Calculated properties

Calculations on Nb2Mo5 in #166 with PET-OMat-S (machine-learned potential) yield an energy of formation of -0.08 eV/atom.

With MACE-MPA-0 (machine-learned potential), we obtain for RbIrPO6 in #149 an energy of formation of -1.54 eV/atom.

With r²SCAN+D3(BJ), we obtain for HfTiSSe2Te in Pm an energy of formation of -1.37 eV/atom.

With HSE, we obtain for SnSTe in #6 (Pm order with 63% unlike pairs) (remark: doubtful: it includes the strain energy of another functional's geometry) an energy of formation of -0.22 eV/atom.

With DFT-LDA, we obtain for Li3MgRu4Zn4 in #8 (remark: doubtful: it includes the strain energy of another functional's geometry) an energy of formation of 0.06 eV/atom.

With MACE-MPA-0 (machine-learned potential), we obtain for V4C2GaSn in P-6m2 an energy of formation of -0.46 eV/atom.

With PBEsol+D3(BJ), we obtain for Pb3Hg3S2Te4 in #156 (remark: doubtful: it includes the strain energy of another functional's geometry) an energy of formation of -0.08 eV/atom.

Calculations on SrPd2In in #166 with SevenNet-l3i5 (machine-learned potential) yield an energy of formation of -0.65 eV/atom.

Calculations on Lu2Ir5B4 in #69 with HSE yield an energy of formation of -0.87 eV/atom.

With optB88-vdW, we obtain for SnSb in #53 (remark: doubtful: it includes the strain energy of another functional's geometry) an energy of formation of 0.08 eV/atom.

With r²SCAN+D3(BJ), we obtain for ScBiSb2S3Te3 in #6 an energy of formation of -0.63 eV/atom.

When HfSiO4 (I41/amd) is measured, the formation enthalpy is -2050 kJ/mol (powder, 298 K, drop solution calorimetry). With GGA-PBEsol, we obtain for HfSiO4 in Pmmm an energy of formation of -2.96 eV/atom.

With OFR2, we obtain for TaNbNi3 in #99 (remark: doubtful: it includes the strain energy of another functional's geometry) an energy of formation of -0.26 eV/atom.

With r²SCAN, we obtain for Ag6InSb in #139 an energy of formation of 0.04 eV/atom.

Calculations on CoAg3Ti3Al in #21 with MACE-MPA-0 (machine-learned potential) (remark: doubtful: it relaxed to a cell whose proportions differ from the given one's by over 8%) yield an energy of formation of 0.05 eV/atom.

Calculations on Ba2Zn2GeSn in P-6m2 with GGA-PBEsol yield an energy of formation of -0.50 eV/atom.